First-principles data

* Hf2SrBa3O8 (Amm2, orthorhombic): GGA-PBEsol enthalpy of formation -3.29 eV atom⁻¹
* CdPbPSb (R3m): GGA-PBEsol crystal density 6.224 g/cc, average distance from each atom to its closest neighbor 2.639 Å, lattice parameter along the a axis 4.456 Å, c 21.98 Å, mean distance between the lead site and the 4 closest atoms 2.782 Å
* HZO (HfZrO4) (Pc, monoclinic): LDA V/N 11.2 Å^3/atom
* Ga3N2Sb (P3m1): GGA-PBE V/N 17.0 Å^3/atom
* VWN2 (P3m1, trigonal), [1-100], [11-20] shear strain component = +3.6%: revPBE density of states within about 0.2 eV of the Fermi energy 0.868 states/eV per atom, energy relative to the unstrained structure 3.574 meV atom⁻¹, shear stress σs 2.667 GPa
* InGaN2 (P3m1), -2% uniaxial strain along [11-20]: PBE0@PBE calculated direct gap Eg,dir 1.904 eV [expt.: In0.5Ga0.5N (alloy, wurtzite, P63mc): band gap 1.75 eV (film, 295 K, optical absorption)]
* In2PSb (P3m1, trigonal), uniaxially strained by +1.5% along [0001]: RPBE energy relative to the unstrained structure 1.623 meV atom⁻¹, longitudinal stress in uniaxial tension (+) or compression (−) 1.214 GPa
* Nb2TaP3 (Cm, monoclinic): PET-OMat-S+D3(BJ) (machine-learned potential) enthalpy of formation -1.04 eV atom⁻¹